Simulation summary

According to PBEsol, TiSiO4 (P21, no. 4) has a mean atomic volume of 20.5 A^3/atom.
At the GFN1-xTB (tight binding) level, Ti3V2N5 (R-3m, no. 166) (P = 5 GPa) shows a mean atomic volume of 8.2 A^3/atom.
At the LDA level, ordered Mo0.25W0.75S2 (R3m, no. 160) shows a mean atomic volume of 16.8 A^3/atom.
According to PBE, KScSTe (R3m, no. 160) (-0.75% axial strain in the [11-20] direction) has a mean atomic volume of 27.7 A^3/atom.
According to LDA, IrSn2 (Fm-3m, no. 225) has a mean atomic volume of 21.0 A^3/atom. Experimentally, it has a volume of 21.22 Å³/atom (diffraction).
According to PET-OMat-S+D3(BJ) (machine-learned potential), Al2Zr2O7 (C2/m, no. 12) (P = 12 GPa) has a mean atomic volume of 11.3 A^3/atom.
At the LDA level, In2Al2N3P (Pmm2, no. 25) (+1.5% axial strain in the [100] direction) shows a mean atomic volume of 14.6 A^3/atom.
At the rigid-ion Morse (force field) level, Ba2ZrSnO6 (Fm-3m, no. 225) shows a mean atomic volume of 14.4 A^3/atom.
According to SevenNet-0 (machine-learned potential), Ti4Al2CN (P-3m1, no. 164) (under biaxial strain of -1.5% in the (0001) plane) has a mean atomic volume of 13.4 A^3/atom.
At the PBEsol level, CuAu-ordered Al0.5Ga0.5N shows a mean atomic volume of 10.9 A^3/atom.
At the vdW-DF-C09 level, 1T-NbTe2 (P-3m1, no. 164) shows a mean atomic volume of 26.3 A^3/atom. In experiments on NbTe2 (C2/m), the volume is 26.20 Å³/atom (diffraction).
According to PBEsol, Hf4AuCuAl6 (C2/m) (-0.5% biaxial strain in the (001) plane) has a mean atomic volume of 16.5 A^3/atom.